GGA-PBE gives PbHCl (P63/mmc) a volume of 20.7 Å³ per atom.
GGA-PBEsol gives TaW6N7 (#148) a volume of 10.1 Å³ per atom.
GFN1-xTB (tight binding) gives Si4CGe3 (Pm) (+2.4% uniaxial strain along [001]) a volume of 20.4 Å³ per atom.
PBE+D3 gives Ca2NH (dicalcium nitride hydride) (#164) a volume of 16.2 Å³ per atom. Experimentally, Ca2NH (Fd-3m) has a volume of 16.28 Å³/atom (293 K, diffraction).
PET-OMAD-S (machine-learned potential) predicts that TiPtSi2 (#6) (ε_[100] = +1%, uniaxial) has a volume of 15.2 Å³ per atom.
PBE+D3(BJ) predicts that BiNbC2 (#160) has a volume of 18.3 Å³ per atom.
r²SCAN gives La2AsO2 (#139) a volume of 21.4 Å³ per atom.
GGA-PBE gives Na4GeCS6 (Cm) a volume of 24.4 Å³ per atom.
LDA gives Sn5SiGe6 (#156) (-1% isotropic strain within the (11-20) plane) a volume of 25.7 Å³ per atom.
PBE+D3(BJ) gives wurtzite ZnSe (P63mc) a volume of 22.6 Å³ per atom. Measurements on it find a volume of 22.39 Å³/atom (diffraction).
GGA-PBEsol gives Pb2HfRuO6 (#225) (ε_[110] = +2.25%, uniaxial) a volume of 13.0 Å³ per atom.
rigid-ion Morse (force field) gives MnTiO3 (R3c) (-3% biaxial strain in the (0001) plane) a volume of 10.4 Å³ per atom. In the lab, unstrained MnTiO3 (R-3) shows a volume of 10.89 Å³/atom (diffraction).
GGA-PBEsol gives Li3Nb2Ir3B (#160) a volume of 12.9 Å³ per atom.
SevenNet-l3i5 (machine-learned potential) gives hcp thallium metal (pressurized to 1.5 GPa) a volume of 29.7 Å³ per atom. In experiments on Tl (P63/mmc) at ambient pressure, the volume is 28.57 Å³/atom (297 K, diffraction).
GGA-PBE gives YInGa4Al2N8 (#8) a volume of 12.7 Å³ per atom.
GGA-PBEsol predicts that HfCoNiSi2 (#119) (+2.4% isotropic strain within the (110) plane) has a volume of 13.6 Å³ per atom.